Simulation summary

orthorhombic Ta5Sc in Cmmm, No. 65 was studied in PET-MAD-S 1.6 (machine-learned potential), where its Hill shear modulus equals 31.23 GPa, its modulus of elasticity (Hill average) equals 86.84 GPa, its VRH Poisson's ratio equals 0.390, its polycrystalline longitudinal elastic wave velocity vl equals 3.511 km/s, its polycrystalline shear wave velocity equals 1.490 km/s and its θD^el equals 189.0 K.

BaY2O4 in Fd-3m was studied in optB88-vdW (remark: doubtful: it includes the strain energy of another functional's geometry), where its ΔEf equals -3.6 eV per atom.

Within HSE12s, trigonal In3Pd2Cu in P-3m1, No. 164 (remark: without LO-TO splitting) is found to have a highest-frequency Γ mode without LO–TO splitting of 150 cm-1.

Within DFT-PBEsol, Sc5C3N in P63mc is found to have an elastic tensor component C44 of 35.62 GPa, a VRH Poisson's ratio of 0.377, a polycrystalline longitudinal elastic wave velocity vl of 7.127 km/s, a polycrystalline shear wave velocity of 3.169 km/s and a θD^el of 429.7 K.

Within DFT-r2SCAN, tetragonal AuTa in P4/nmm, No. 129 (using the TaPt cell parameters) is found to have a lowest ω_opt(Γ) (< 0 if imaginary) of 98.47 cm-1.

Within DFT-r2SCAN, cubic SnSr6S8 in Fm-3m, No. 225 is found to have a static εr of 10.

Within DFT-PBEsol, rhombohedral BiYO3 in R-3, No. 148 (at a pressure of 2 GPa) is found to have a static εr of 27.

Within N12, monoclinic Fe3Co2 in C2/m, No. 12 (-2.4% (001) biaxial strain) is found to have a mean density of states in a window of roughly ±0.2 eV centred on EF of 0.922 states/eV per atom, a spin polarization ratio near the Fermi energy of -52.58 %, a maximum atom-resolved spin moment of 2.469 μB, a strain energy of 17.03 meV/atom and a ⟨σ∥⟩ (tension positive) of -10.37 GPa.

Within v2-sregTM, tetragonal ZnAgSbO4 in I-4, No. 82 (remark: doubtful) is found to have a hole conductivity effective mass (directional harmonic mean) of 3.506 m0.

Within PBEsol on HSE06 bands + SOC, tetragonal Al2GaSb3 in I-4m2, No. 119 is found to have a directionally averaged electron mobility at 300 K of 3832 cm²/Vs, an in-plane (basal) electron mobility at 300 K of 4160 cm²/Vs, a μn (∥ c, T = 300 K) of 3177 cm²/Vs, an isotropically averaged hole mobility (T = 300 K) of 596.5 cm²/Vs, a hole mobility within the (001) plane at 300 K of 596.7 cm²/Vs and a c-axis hole mobility at 300 K of 596.0 cm²/Vs.

Within GFN1-xTB (tight binding), tetragonal PtS (-1.5% (100) biaxial strain) is found to have a V/N of 19 Å³ per atom. Measurements on unstrained PtS (P42/mmc) find a volume of 18.36 Å³/atom (diffraction).

hexagonal Pt2Ir3La in P6/mmm, No. 191 (using the LaIr3Ni2 cell parameters) was studied in optB88-vdW, where its mean density of states in a window of roughly ±0.2 eV centred on EF equals 0.732 states/eV per atom.

tetragonal Sn2C in I-4m2, No. 119 was studied in SG4, where its V/N equals 21 Å³ per atom.

Within DFT-PBEsol, trigonal AcLi2NaP2 in P-3m1, No. 164 ((0001)-plane biaxial strain: -4.5%, cell clamped out of plane) is found to have a strain energy of 38.23 meV/atom and a ⟨σ∥⟩ (tension positive) of -7.577 GPa.

ZrMoS2Te2 in P3m1 was studied in r2SCAN+rVV10, where its mean density of states in a window of roughly ±0.2 eV centred on EF equals 0.288 states/eV per atom.

Within optB88-vdW, cubic PtMoVTi in F-43m, No. 216 is found to have a ΔEf of -0.4 eV per atom.